1. ZnAlPSe (R3m): LMBJ hole conductivity effective mass (directional harmonic mean) 0.410 m_0
2. K3AgO2 (Ibam): DFT (LDA) V/N 18.7 Å3/atom [observed: K3AgO2 (P212121): volume = 21.24 Å³/atom (diffraction)]
3. YTeI (Pmmn): optB88-vdW (remark: without LO-TO splitting) maximum zone-center phonon frequency (no LO-TO splitting) 179 cm-1
4. Zr8AgAuIn2 (C2/m): DFT-HSE06 V/N 21.8 Å3/atom
5. V3In (Pm-3n): DFT-PBEsol V/N 14.8 Å3/atom
6. TlInTi2O7 (C2): N12 (remark: doubtful: it includes the strain energy of another functional's geometry) mixing enthalpy with respect to C2/m In2Ti2O7 and C2/m Tl2Ti2O7 -0.330 meV per atom
7. Nb3Mo3IrAl (R3): DFT (LDA) V/N 15.7 Å3/atom
8. RbLiMoO4 (I-4): AM05 V/N 18.8 Å3/atom
9. ordered GaP0.5Sb0.5 (R3m): r²SCAN+SOC density of electronic states g(E) within roughly 0.2 eV on either side of the Fermi level 0.017 states/eV per atom
10. Mo2VRh (P4/mmm): DFT (LDA) density of electronic states g(E) within roughly 0.2 eV on either side of the Fermi level 1.066 states/eV per atom, mean carrier speed at the Fermi energy 2.991 10⁵ m/s
11. AgZnSbO4 (I-4): PBEsol+D3(BJ) computed minimum vertical band gap 0.610 eV
12. Cd2Hg3SSe4 (R3m): Stillinger-Weber (force field) single-crystal elastic constant C44 22.11 GPa, ν (Hill average) 0.303, longitudinal sound velocity v_l (polycrystalline) 3.495 km/s, speed of sound (shear waves, polycrystal) 1.858 km/s, Debye temperature Θ_D from the average sound velocity 205.2 K
13. La2TeSeF2 (Amm2): PET-MAD-S 1.6 (machine-learned potential) maximum phonon frequency at Γ (simulation cell) 295.1 cm-1
14. CrFeCoSi (F-43m): SCAN (remark: doubtful: it includes the strain energy of another functional's geometry) ΔE_f -0.31 eV/atom
15. Ti2RhAl3 (P3m1): DFT-r2SCAN density of electronic states g(E) within roughly 0.2 eV on either side of the Fermi level 0.572 states/eV per atom
16. In4AsP2Te (Cmmm): DFT-PBEsol density of electronic states g(E) within roughly 0.2 eV on either side of the Fermi level 0.404 states/eV per atom, G_Hill 35.92 GPa, Hill-averaged Young's modulus 92.24 GPa, ν (Hill average) 0.284, longitudinal sound velocity v_l (polycrystalline) 4.266 km/s, speed of sound (shear waves, polycrystal) 2.344 km/s